| compound | symmetry | experiment | theory | remark | E_form [eV/atom] |
|---|---|---|---|---|---|
| SrCuPtGe2 | I-4m2 | - | PET-OMat-S (machine-learned potential) | - | -0.6 |
| orthorhombic BaGaSi | No. 47 | - | optPBE-vdW | - | -0.5 |
| orthorhombic HfNbNiSi3 | No. 38 | - | DFT (LDA) | - | -0.5 |
| tetragonal CsSn4Bi3 | No. 123 | - | PET-MAD-S 1.6 (machine-learned potential) | doubtful: it relaxed to a cell whose proportions differ from the given one's by over 8% | 0.0 |
| BaAgAl2Si | Imm2 | - | PET-MAD-S 1.6 (machine-learned potential) | - | -0.3 |
| Nb4CN3 | Cmm2 | - | WC | doubtful: it includes the strain energy of another functional's geometry | -1.3 |
| tetragonal CaPdCuGe2 | No. 119 | - | SevenNet-0 (machine-learned potential) | - | -0.5 |
| orthorhombic PdAu5 | No. 65 | - | DFT-HSE06 | - | -0.1 |
| Mg2HgO3 | R-3m | - | DFT-HSE06 | - | -1.9 |
| monoclinic K3PbSe3 | No. 12 | - | DFT-r2SCAN | - | -1.1 |
| MgZrCuZn | F-43m | - | RPA@r2SCAN | - | -0.2 |
| spinel Si3N4 | - | formation enthalpy = -776 kJ/mol (powder, oxide melt drop solution calorimetry) | DFT-PBEsol | - | -1.1 |
| cubic CsLiSO4 | No. 216 | - | DFT-PBEsol | - | -2.0 |
| monoclinic K3Bi3Te2SSe3 | No. 8 | - | DFT-HSE06 | - | -0.8 |
| tetragonal Mg2CuGaSe4 | No. 121 | - | PET-OMAD-S (machine-learned potential) | - | -0.8 |
| rhombohedral BaAg4As2 | No. 166 | - | DFT-PBEsol | - | -0.3 |
| MgHg3Te4 | P3m1 | - | DFT-r2SCAN | - | -0.4 |
| tetragonal YTaSbO | No. 129 | - | WC | - | -1.7 |
| cubic Co6In2CN | No. 225 | - | MACE-MPA-0 (machine-learned potential) | - | 0.0 |
| Ba2CuAu | P63/mmc | - | DFT (LDA) | - | -0.4 |
| tetragonal RbNaZnO2 | No. 107 | - | SevenNet-l3i5 (machine-learned potential) | - | -1.2 |
| K2ZnF4 | I4/mmm | - | LAK | doubtful: it includes the strain energy of another functional's geometry | -3.0 |
| rhombohedral Zr2CrN | No. 166 | - | DFT-PBEsol | - | -0.6 |
| TiAgAl2 | P4mm | - | RPA@r2SCAN | - | -0.1 |